Calculated properties

LiAg₂NbSeS₃ in Cm, #8 / r2SCAN / average volume per atom: 28.0 A^3/atom
HfAuAl in Amm2, #38 / HSEsol / calculated energy band gap: 0.00 eV
ordered Cd₀.₅Zn₀.₅Se in Pmc2₁, #26 / HSE06 / calculated energy band gap: 1.83 eV; vs experimental value: Cd0.5Zn0.5Se (alloy, F-43m): band gap = 2.1 eV (experimental value quoted from Adachi's 2009 compilation)
AlB2-type MnB₂, +0.75% uniaxial strain along [1-100] / HSE06 / average volume per atom: 8.3 A^3/atom; vs experimental value: unstrained MnB2 (P6/mmm): volume = 7.92 Å³/atom (diffraction)